Computed values

crystal	symmetry	system	functional	remark	result	lab value
CsRbAgInBr6	F-43m	-	DFT-PBE	doubtful: the gap is so narrow that the bands may be crossed or inverted	calculated direct gap E_g,dir 0.050 eV	-
w-BN	P63mc	-1% uniaxial strain along [11-20]	PET-OMAD-S (machine-learned potential)	-	strain energy E_s 1.595 meV atom⁻¹; uniaxial stress (+ tensile, − compressive) -8.682 GPa	-
hexagonal NiSe	P63/mmc	+2% biaxial strain in the (0001) plane	DFT-PBEsol	-	unit-cell parameter a 3.725 Å; c 5.009 Å; calculated density 7.593 g/cm³; average nearest-neighbour interatomic distance 2.489 Å; distance from selenium to the closest atom in its first coordination shell 2.489 Å; longest Se–neighbour distance in the first coordination sphere 2.489 Å	unstrained NiSe (NiAs type (β), P63/mmc): a = 3.661, c = 5.356 Å (293 K, Ni-rich phase boundary, cooled from 550 °C, X-ray powder diffraction); unstrained NiSe (hexagonal, P63/mmc): density 7.2 g/cm³ (298 K)
WO2	P63/mmc	-	optB88-vdW	without LO-TO splitting	highest phonon wavenumber at q = 0 (without LO–TO splitting) 715 cm-1	-
InAlO3	P63/mmc	-	DFT-PBEsol	-	static dielectric constant ε_0 10.3	-
Ti4MoN5	R-3m	+3% uniaxial strain along [0001]	GFN1-xTB (tight binding)	-	atomic volume 9.7 A^3/atom	-
Pt2Ga3Sn	R3m	-	PET-MAD-S 1.6 (machine-learned potential)	-	frequency of the lowest Γ-point optical mode (negative values denote imaginary frequencies) 41.68 cm-1	-
Zr4Al2CN	P-31m	-	DFT-PBEsol	-	formation energy from the elements -0.99 eV per atom	-
Li8TaO6	R-3	-	DFT (LDA)	-	atomic volume 8.3 A^3/atom	-
ZnSn2GeO4	Cm	-	rev-vdW-DF2	-	atomic volume 15.2 A^3/atom	-
Hf3Nb2N5	R-3m	-	SevenNet-0 (machine-learned potential)	-	formation energy from the elements -1.47 eV per atom	-
AgCuAl	C2/m	biaxially strained by +3% in the (001) plane, cell otherwise fixed	PET-OMAD-S (machine-learned potential)	-	strain energy E_s 18.86 meV atom⁻¹; mean in-plane stress (negative in compression) 6.552 GPa	-
LuVS4	I41/amd	-2% uniaxial strain along [110]	RPBE	-	effective mass of electrons 0.54 mₑ	-
CuPt-ordered Ga0.5Al0.5As	-	-	DFT (LDA)	without LO-TO splitting	highest phonon wavenumber at q = 0 (without LO–TO splitting) 366 cm-1	-
Sr2TiSnO6	P4/mmm	-	DFT (LDA)	-	formation energy from the elements -3.09 eV per atom	-
rutile SnO2	P42/mnm	-	DFT (LDA)	without LO-TO splitting	highest phonon wavenumber at q = 0 (without LO–TO splitting) 755 cm-1	highest zone-centre phonon 782 cm⁻¹ (rutile, single crystal, B2g)
ordered CdIn0.5Al1.5O4	Cm	+4.5% (001) biaxial strain	MACE-MPA-0 (machine-learned potential)	-	strain energy E_s 30.89 meV atom⁻¹; mean in-plane stress (negative in compression) 9.020 GPa	-
ordered GaTe0.5Se0.5	-	freestanding sheet, uniaxial strain ε_xx = +3%, x ∥ shortest lattice vector	DFT-HSE06	-	calculated direct gap E_g,dir 1.825 eV	-
In5N2P3	Cm	-1% (11-20) biaxial strain	BLYP	-	electronic density of states near the Fermi level (within about 0.2 eV) 0.086 states/eV per atom	-
TiGe	F-43m	-	DFT-PBE	-	calculated density 4.006 g/cm³; average nearest-neighbour interatomic distance 2.531 Å; unit-cell parameter a 5.846 Å; mean bond length between the Ti site and its 4 nearest neighbours 2.531 Å	TiGe (orthorhombic, Pmm2): density 5.86 g/cm³
L10 NiFe	P4/mmm	pressure: 10 GPa	DFT-r2SCAN	-	electronic density of states near the Fermi level (within about 0.2 eV) 0.551 states/eV per atom; average band velocity magnitude at E_F 5.675 10⁵ m/s; spin polarization around the Fermi energy -56.73 %; largest local spin magnetic moment μ_spin 3.043 Bohr magnetons	NiFe (alloy, Fm-3m) at ambient pressure: ordered moment 2.6 μB (for Fe, neutron diffuse scattering)
ordered In0.25Ga0.75Se	P3m1	-	HSE06@PBE	-	calculated direct gap E_g,dir 1.196 eV	-
TiSiO4	Cmmm	-	PBEsol+U	without LO-TO splitting	highest phonon wavenumber at q = 0 (without LO–TO splitting) 855 cm-1	-
Co2OTe	P3m1	-	DFT-PBEsol	-	magnetization M 0.65 μ_B/atom	-
fluorite TiO2	-	-	DFT (LDA)	-	calculated direct gap E_g,dir 1.738 eV	TiO2 (anatase, I41/amd): smallest direct gap 3.98 eV (experiment quoted from earlier work)
delafossite CuInO2	-	-1% (0001) biaxial strain	revPBE	doubtful: the gap is so narrow that the bands may be crossed or inverted	calculated electronic band gap 0.12 eV	-
Ca2Mg2OF6	Pmmn	-	SevenNet-l3i5 (machine-learned potential)	-	atomic volume 12.9 A^3/atom	-
PbRuO3	Pm-3m	pressure: 7.5 GPa	MACE-MPA-0 (machine-learned potential)	-	atomic volume 12.3 A^3/atom	-
Fe2CoPd	P2/m	-	DFT-PBE	-	magnetization M 1.87 μ_B/atom	-
C3Si5	P3m1	-	DFT-PBEsol	-	calculated density 3.202 g/cm³; average nearest-neighbour interatomic distance 1.886 Å; unit-cell parameter a 2.736 Å; c 14.11 Å; mean bond length between the C site and its 4 nearest neighbours 1.749 Å	-
SbTaO4	Cmmm	-	DFT-PBE	-	atomic volume 14.0 A^3/atom	SbTaO4 (Pnna): volume 13.37 Å³/atom (diffraction)
ordered In0.75Ga0.25N	P63mc	-	MACE-MPA-0 (machine-learned potential)	-	formation energy from the elements -0.10 eV per atom	-